Computed values

DFT-PBEsol gives Hf2SnO (Fdd2, No. 43) an atomic volume of 17.8 Å^3/atom. HSE12s+SOC predicts that Hg2Zn5O7 (I-4m2, No. 119) has an average electron effective mass of 0.23 m0. AM05 gives Y2PdZn (P4/mmm, No. 123) a density of electronic states g(E) within roughly 0.2 eV on either side of the Fermi level of 0.651 states/eV per atom and an avg. Fermi velocity v_F of 4.325 10⁵ m/s. mBEEF gives TiNiCo2 (P4/mmm) (remark: doubtful) a density of electronic states g(E) within roughly 0.2 eV on either side of the Fermi level of 0.394 states/eV per atom, an avg. Fermi velocity v_F of 3.789 10⁵ m/s, an electron spin polarization in an energy window around E_F of -85.20 % and a highest spin magnetic moment among all atomic sites of 1.394 μB. DFT-r2SCAN predicts that Rb2LaBiSe4 (P2/m) (at 1 GPa) has a bulk modulus B_0 of 40 GPa. DFT-PBEsol predicts that ordered Mg0.5Zn0.5Se0.5Te0.5 (Cc, No. 9) has an average electron effective mass of 0.13 m0. r2SCAN+rVV10 predicts that Na2IrF6 (sodium hexafluoroiridate(IV)) (P-31m, No. 162) has a highest spin magnetic moment among all atomic sites of 0.604 μB. r2SCANh predicts that Pb2O3 (lead sesquioxide) (R-3, No. 148) has a theoretical band gap of 2.08 eV. TASK predicts that CsSe3 (P-1, No. 2) (+2.4% uniaxial strain parallel to [001]) has a theoretical lowest direct bandgap of 1.611 eV. DFT-r2SCAN gives V2NiRh (Cmcm, No. 63) (+2% uniaxial strain parallel to [100]) a longest V bond length in the first coordination shell of 2.662 Å and a mean lateral strain ε_lat of -0.831 %. DFT-r2SCAN predicts that MgZn3Po4 (P-43m) has an E_f of -0.41 eV/atom. DFT-HSE06 predicts that NiSi (nickel monosilicide) (Pmmn, No. 59) (+2.25% [001]/[010] shear strain) has a theoretical band gap of 0.00 eV. In the lab, unstrained NiSi (Pnma) shows a band gap of 0 eV (a metal, no gap). DFT-r2SCAN gives CaMgYTaO6 (F-43m, No. 216) (remark: doubtful: two programs disagree under PBEsol) an average electron effective mass of 1.02 m0. DFT-r2SCAN gives Nb4CrB6 (Cmmm) an E_f of -0.68 eV/atom. v2-sregTM gives FeSeO (P21/c) (+2.4% biaxial strain in the (100) plane) a theoretical lowest direct bandgap of 1.048 eV. DFT-HSE06 gives L12 Fe3Ga (Pm-3m, No. 221) a magnetization M of 1.96 μB per atom.